Computed values

SCAN+rVV10 gives ErGa intermetallic in Cmcm a density of states within about 0.2 eV of the Fermi level of 1.021 states/eV per atom, a mean Fermi velocity of 2.123 10⁵ m/s, a spin polarisation near the Fermi level of -24.38 % and a largest spin moment on one atom of 3.156 μB. Experimentally, it has an ordered moment of 8.7 μB (for Er, 3 K, high-resolution neutron powder diffraction).
r2SCAN+SOC predicts that Zr3Pt2AuAl3 intermetallic in P-62m has a density of states within about 0.2 eV of the Fermi level of 0.468 states/eV per atom.
DFT-PBEsol predicts that a (110)-oriented surface of Zr2Al3 intermetallic in P4/m (18.7 Å film) has a density of states within about 0.2 eV of the Fermi level of 0.659 states/eV per atom.
vdW-DF-cx predicts that a (0001)-oriented surface of Pt2AuAg3 intermetallic in P-3m1 (21.2 Å film) (remark: doubtful) has a density of states within about 0.2 eV of the Fermi level of 0.341 states/eV per atom.